Simulation summary

Compound & Space group & System & experiment & Method & Remark & Result \\
\hline
Ba$_5$Ta$_4$O$_{15}$ & No. 164 & Y$_{Ba}$ defect (site 1 of 3), 1-in-5 replacement & - & DFT (PBEsol) & doubtful & net spin moment of the cell 0.243 μB; largest spin moment on one atom 0.048 μB \\
InSiTe$_3$ & - & free-standing 2D crystal & - & PBEsol+D3(BJ) & - & electron affinity 4.44 eV \\
LaPdSn & No. 189 & (10$\bar{1}$0) face, 13.1 Å thick film & - & DFT (PBEsol) & - & work function 2.82 eV \\
Y3AlSe2 & Immm & (001) surface, 12.7 Å film & - & r2SCAN+rVV10 & - & calculated band gap 0.00 eV \\
PtTe & No. 166 & Ca$_{Pt}$ defect, 12.5% Ca substitution & - & r2SCAN+SOC & - & density of states within about 0.4 eV of the Fermi level 0.478 states/eV per atom \\
BaPdCuGa$_2$ & No. 67 & Au$_{Pd}$ defect, 1-in-6 replacement & - & DFT (r2SCAN) & - & density of states within about 0.4 eV of the Fermi level 0.496 states/eV per atom \\
ZnPS$_3$ & No. 148 & O$_{S}$ defect, 1-in-24 replacement & undoped ZnPS3 (C2/m): band gap 3.4 eV & r2SCAN+D3(BJ) & - & calculated widest gap near the Fermi level 2.536 eV; calculated gap between filled and empty levels 2.536 eV \\
Mo$_2$Al & No. 164 & neutral V$_{Al}$ defect, Al-rich limit, 27-atom supercell & - & DFT (PBEsol) & - & formation energy 2.83 eV \\
Au7AgGa2Sb2 & I4/mmm & neutral Au vacancy (6-fold site), 24-atom cell, from the pure elements & - & DFT (r2SCAN) & - & formation energy 1.13 eV \\
SrMgPtGa$_2$ & No. 44 & (100) face, 6.5 Å thick film & - & hybrid DFT (HSE06) & - & calculated band gap 0.00 eV \\
Ag$_3$Cu$_7$ & No. 123 & - & - & HSE12s & - & density of states within about 0.2 eV of the Fermi level 0.246 states/eV per atom \\
TaMo & No. 12 & - & - & hybrid DFT (HSE06) & doubtful: it includes the strain energy of another functional's geometry & formation energy -0.19 eV per atom \\
TiPd$_2$ & No. 139 & Sn$_{Pd}$ defect, 1-in-18 replacement & - & hybrid DFT (HSE06) & doubtful: it includes the strain energy of another functional's geometry & substitution energy -0.40 eV \\
ordered Ge$_{3.5}$Si$_{1.5}$C$_2$ & No. 8 & neutral Ge$_{i}$ defect, 42-site supercell & - & GFN1-xTB (tight binding) & - & density of states within about 0.4 eV of the Fermi level 0.176 states/eV per atom \\
rh-In$_2$O$_3$ & - & As$_{O}$ defect, 1-in-24 replacement & undoped In2O3 (corundum (α), R-3c): optical gap 3.7 eV & hybrid DFT (HSE06) & doubtful & calculated widest gap near the Fermi level 1.120 eV \\
RhCoZnAl & F-43m & neutral Al vacancy, 32-atom cell & - & DFT (r2SCAN) & - & density of states within about 0.4 eV of the Fermi level 0.444 states/eV per atom; spin polarisation near the Fermi level -40.81 %; net spin moment of the cell 7.265 μB; largest spin moment on one atom 1.364 μB \\
CdSnAsSb & No. 9 & - & - & DFT (r2SCAN) & - & lattice constant a 9.001 Å; lattice constant b 9.010 Å; lattice constant c 7.631 Å \\
In$_4$NP$_3$ & No. 156 & (11$\bar{2}$0) face, 4.0 Å thick film & - & HISS & - & electron affinity 3.23 eV \\
ordered CdS$_{0.6}$Se$_{0.4}$ & No. 8 & (010) face, 4.2 Å thick film & - & optB88-vdW & - & ionization potential 5.94 eV \\
Sc$_2$IrAg & No. 225 & (110) face, 6.9 Å thick film & - & hybrid DFT (HSE06) & - & work function 3.79 eV \\
Rb$_2$ZrCl$_4$Br$_2$ & No. 87 & (101) face, 17.9 Å thick film & - & r2SCAN+rVV10 & - & electron affinity 3.32 eV \\
BaNiGe & - & film, in (001) orientation,, slab thickness of about 8 Å, surface indexed in the ordered cell & - & TASK & - & density of states within about 0.2 eV of the Fermi level 0.562 states/eV per atom \\
NbCoB2 & Pnma & - & - & r2SCAN+rVV10 & - & density of states within about 0.4 eV of the Fermi level 0.497 states/eV per atom \\
In$_3$Se$_2$S$_2$ & No. 12 & (010) face, 9.6 Å thick film & - & DFT (r2SCAN) & - & work function 4.73 eV \\